Calculated properties

Calculations on Si3GeC2O4 (C2) with HSE06@PBE yield a theoretical band gap of 3.66 eV. With DFT-LDA, we obtain for MgAu (R-3m) a theoretical band gap of 0.00 eV. Calculations on a sheet of MgCl2 with HSE06@PBE yield a theoretical band gap of 6.05 eV. Calculations on Sn2ZnCdO6 (R3) with HSE06 hybrid DFT yield a theoretical band gap of 2.69 eV. With PW91, we obtain for GeSb2Te4 (10-11) (R-3m) (film thickness 7.3 Å) a theoretical band gap of 0.00 eV. With HSEsol, we obtain for Zn2PBr (P2) a theoretical band gap of 1.19 eV. With DFT-LDA, we obtain for Ga2Al4AsPSb4 (P3m1) a theoretical band gap of 0.00 eV. With DFT (PBE), we obtain for CuSe (P6_3/mmc) a theoretical band gap of 0.00 eV. Calculations on Sr2PbO4-type SnCd2O4 (010) (film thickness 10.0 Å) with DFT (PBEsol) yield a theoretical band gap of 0.68 eV. With DFT (PBEsol), we obtain for W6Nb (110) (C2/m) (film thickness 8.8 Å) a theoretical band gap of 0.00 eV. With r2SCAN meta-GGA, we obtain for CdPt2Sr2 (100) (Immm) (film thickness 9.1 Å) a theoretical band gap of 0.00 eV. Calculations on CdZn4SSe2Te2 (Cm) with HSE06@PBE yield a theoretical band gap of 1.58 eV. In experiments on bulk GeP (C2/m), the band gap is 0.9 eV. With HSE06@PBE, we obtain for a free-standing 2D crystal of GeP (C2/m) (number of layers: 1) a theoretical band gap of 2.34 eV. In the lab, AlN (phase not stated) shows a band gap of 6.0 eV (gate dielectric). Calculations on layered hexagonal AlN (0001) (P6_3/mmc) (film thickness 18.8 Å) with HSE06@PBE yield a theoretical band gap of 4.25 eV. Calculations on Mo3SeS5 (Cm) with DFT-LDA yield a theoretical band gap of 0.66 eV. Calculations on InAl3P2Sb2 (Pmm2) with r2SCAN meta-GGA yield a theoretical band gap of 0.79 eV. Calculations on BiLiSeTe (100) (Pmn2_1) (film thickness 8.9 Å) with r2SCAN meta-GGA yield a theoretical band gap of 0.97 eV. With HSE06 hybrid DFT, we obtain for Ge3SSeTe (P3m1) (remark: doubtful: the step to a band edge, which was taken from another method's bands, may not hold here) a theoretical band gap of 0.31 eV. Calculations on Re4Nb3TaHf4 (P2/m) with DFT (PBEsol) yield a theoretical band gap of 0.00 eV. With DFT-LDA, we obtain for ordered AlP0.5As0.5 (R3m) a theoretical band gap of 1.33 eV. With vdW-DF-cx, we obtain for Ni3Pt2 (001) (C2/m) (film thickness 4.2 Å) a theoretical band gap of 0.00 eV. In experiments on HfS3 (P21/m), the optical gap is 2.8 eV (ZrSe3 type, optical absorption). With PBE0@PBE, we obtain for HfS3 (P2_1/m) a theoretical band gap of 2.72 eV. With HSE06+D3(BJ), we obtain for SnGeSiN4 (P2_1/m) a theoretical band gap of 3.20 eV. Calculations on ordered In0.5Ga0.5Se (R3m) with DFT-LDA yield a theoretical band gap of 0.28 eV. Calculations on the (11-20) surface of TlIn2P3 (P3m1) (8.4 Å film) with HSEsol yield a theoretical band gap of 1.57 eV. Calculations on ilmenite-type TiNiO3 with r2SCAN0 yield a theoretical band gap of 5.33 eV. Calculations on a sheet of SnF4 (I4/mmm) (4 layers) with HSE06@PBE yield a theoretical band gap of 5.83 eV. Measurements on bulk AlAs (zincblende, F-43m) find a band gap of 2.13 eV (300 K, indirect). With DFT (PBE), we obtain for the (110) surface of zinc-blende AlAs (F-43m) (22.3 Å film) a theoretical band gap of 0.98 eV. With DFT (PBE), we obtain for ordered Ge0.5Si0.5O2 (Cmmm) a theoretical band gap of 3.11 eV. In experiments on bulk GeO2 (rutile, P42/mnm), the band gap is 4.68 eV (10 K, optical absorption). Calculations on the (001) surface of rutile GeO2 (P42/mnm) (5.8 Å film) with DFT-LDA yield a theoretical band gap of 2.47 eV. Calculations on Ge2CSi5 (Pm) with GFN1-xTB (tight binding) yield a theoretical band gap of 0.00 eV. With DFT (PBE), we obtain for GeSn2N4 (Pm) a theoretical band gap of 0.56 eV.